orthorhombic sodium tantalum oxide [Pnma, #62] (at 8 gigapascals) was studied in HSE06@PBE, where its theoretical band gap equals 4.8 eV. Experimentally, NaTaO3 (perovskite, Pnma) at ambient pressure has a band gap of 4.0 eV (powder, solid-state synthesis at 850 °C). Within B3LYP, Zn2Mg2S3Se [P1, #1] (P1-ordered, unlike-pair fraction 67%) is found to have a theoretical band gap of 3.8 eV. Within DFT-LDA, Ru9MoNb2 [P4/mmm, #123] is found to have a density of states within about 0.4 eV of the Fermi level of 1.039 states/eV per atom. Within DFT (PBE), cubic cadmium(II) sulfide [F-43m, #216] (under biaxial strain of +3% in the (001) plane, other dimensions fixed) (remark: doubtful) is found to have a mean electronic relative permittivity of 6.423 and a long-wavelength refractive index (mean over directions) of 2.534. Experimentally, unstrained CdS (hawleyite, F-43m) has a refractive index of 2.5 (at 589 nm). Experimentally, unstrained CdS (zincblende, F-43m) has an electronic permittivity of 5.27. Lu2InGaO6 [P-6m2] was studied in DFT (PBE), where its electron effective mass equals 0.34 electron masses. Nb2TaTi3C6 [P-6m2, #187] was studied in DFT-LDA, where its density of states within about 0.4 eV of the Fermi level equals 0.433 states/eV per atom. Within DFT (PBE), Al2LuLaO6 [I-42m, #121] ([001] axis strained by +3.6%, remaining dimensions unchanged) is found to have a theoretical smallest direct gap of 3.631 eV. HfGeO4 (hafnium germanate) [P21212, #18] was studied in MACE-MPA-0+D3(BJ) (machine-learned potential), where its bulk modulus equals 189 GPa. Experimentally, HfGeO4 (I41/a) has a bulk modulus of 242 GPa (high-pressure angle-dispersive powder X-ray diffraction).